Within DFT (r2SCAN), hexagonal Ti2Sn in P63/mmc is found to have a density of states within about 0.2 eV of the Fermi level of 0.471 states/eV per atom, a shear modulus (Hill average) of 66.77 GPa, a Young's modulus (Hill average) of 169.6 GPa, an elastic constant C11 of 225.1 GPa, an elastic constant C12 of 105.5 GPa and an elastic constant C13 of 45.68 GPa.
Within DFT (LDA), hexagonal WNbS2Se2 in P-6m2 is found to have a density of states within about 0.2 eV of the Fermi level of 0.496 states/eV per atom.
NbTa2W3 in Amm2 was studied in TPSS, where its density of states within about 0.2 eV of the Fermi level equals 0.713 states/eV per atom.
Within hybrid DFT (HSE06), tetragonal CaZn3Ge in P4mm is found to have a density of states within about 0.2 eV of the Fermi level of 0.208 states/eV per atom.
monoclinic ordered Zr0.5Ti0.5Te2 in P2/m (+3.6% shear, axes [010] and [100]) was studied in rVV10 (remark: doubtful), where its density of states within about 0.2 eV of the Fermi level equals 0.384 states/eV per atom.
Hf3Pt2 in P-3m1 was studied in DFT (PBEsol), where its density of states within about 0.2 eV of the Fermi level equals 0.942 states/eV per atom, its shear modulus (Hill average) equals 24.43 GPa, its Young's modulus (Hill average) equals 69.37 GPa, its elastic constant C11 equals 203.1 GPa, its elastic constant C12 equals 157.3 GPa and its elastic constant C13 equals 118.5 GPa.
Within hybrid DFT (HSE06), tetragonal FePt in P4/mmm (lattice fixed to that of TaPt) is found to have a density of states within about 0.2 eV of the Fermi level of 0.483 states/eV per atom, a spin polarisation near the Fermi level of -45.56 % and a largest spin moment on one atom of 3.580 μB. In the lab, FePt (P4/mmm) shows an ordered moment of 2.8 μB (for Fe, by neutron diffraction, on a bulk sample).
Within HSEsol, orthorhombic Y3SbSe2 in Immm (lattice fixed to that of Y3SbTe2) is found to have a density of states within about 0.2 eV of the Fermi level of 0.427 states/eV per atom.
Within optB86b-vdW, orthorhombic Ti2C in Pnnm (lattice fixed to that of Sc2C) is found to have a density of states within about 0.2 eV of the Fermi level of 0.928 states/eV per atom.
Within optB88-vdW, Pb2CdSnTe4 in P4mm (-2.4% biaxial strain in the (110) plane, other dimensions held) is found to have a density of states within about 0.2 eV of the Fermi level of 0.120 states/eV per atom, an energy relative to the unstrained cell of 14.26 meV/atom and a mean in-plane stress, positive in tension of -2.991 GPa.
rhombohedral Ga3AlN3Sb in R3m was studied in DFT (PBEsol) (remark: doubtful), where its density of states within about 0.2 eV of the Fermi level equals 0.167 states/eV per atom.
Within DFT (PBEsol), YScAg4 in C2/m (+1% biaxial strain in the (010) plane) is found to have a density of states within about 0.2 eV of the Fermi level of 0.411 states/eV per atom, an energy relative to the unstrained cell of 1.275 meV/atom and a mean in-plane stress, positive in tension of 1.104 GPa.
Within DFT (PBEsol), tetragonal Y2SnN2 in I4/mmm is found to have a density of states within about 0.2 eV of the Fermi level of 0.159 states/eV per atom, a shear modulus (Hill average) of 52.42 GPa, a Young's modulus (Hill average) of 134.7 GPa, an elastic constant C11 of 260.1 GPa, an elastic constant C12 of 79.96 GPa and an elastic constant C13 of 43.98 GPa.
Within DFT (r2SCAN), orthorhombic Ta2Au in Fmmm (lattice fixed to that of Ta2Pd) is found to have a density of states within about 0.2 eV of the Fermi level of 0.612 states/eV per atom and a mean Fermi velocity of 5.265 10⁵ m/s.
Within hybrid DFT (HSE06), CuNi2InSb in P3m1 is found to have a density of states within about 0.2 eV of the Fermi level of 0.279 states/eV per atom.
stannite-type Cu2MnSnS4 was studied in BEEF-vdW, where its density of states within about 0.2 eV of the Fermi level equals 0.081 states/eV per atom, its spin polarisation near the Fermi level equals 45.10 % and its largest spin moment on one atom equals 4.209 μB. In the lab, it shows an ordered moment of 4.28 μB (single crystal, for Mn, 2 K, single-crystal neutron diffraction).
Zr5In3 in Cmmm was studied in optPBE-vdW, where its density of states within about 0.2 eV of the Fermi level equals 0.955 states/eV per atom.
Within WC, CrTiCN in R3m (at 7.5 GPa) is found to have a density of states within about 0.2 eV of the Fermi level of 0.702 states/eV per atom, a mean Fermi velocity of 2.563 10⁵ m/s, a spin polarisation near the Fermi level of 44.79 % and a largest spin moment on one atom of 1.732 μB.
Within DFT (r2SCAN), tetragonal ScTiP2 in I41/amd (lattice fixed to that of ScHfP2) is found to have a density of states within about 0.2 eV of the Fermi level of 0.493 states/eV per atom.
tetragonal Ag2ZnSn in I-4m2 was studied in DFT (LDA), where its density of states within about 0.2 eV of the Fermi level equals 0.344 states/eV per atom and its mean Fermi velocity equals 10.09 10⁵ m/s.
tetragonal VIr in P4/mmm (lattice fixed to that of VNi) was studied in revTPSS, where its density of states within about 0.2 eV of the Fermi level equals 0.894 states/eV per atom and its mean Fermi velocity equals 5.921 10⁵ m/s.
tetragonal LaIr2Ga2 in I4/mmm was studied in r2SCAN+SOC, where its density of states within about 0.2 eV of the Fermi level equals 0.438 states/eV per atom.
rhombohedral V2AlC in R-3m was studied in WC, where its density of states within about 0.2 eV of the Fermi level equals 0.827 states/eV per atom and its mean Fermi velocity equals 2.476 10⁵ m/s.
tetragonal VRu2Si in P4/mmm was studied in BEEF-vdW, where its density of states within about 0.2 eV of the Fermi level equals 0.750 states/eV per atom and its mean Fermi velocity equals 3.437 10⁵ m/s.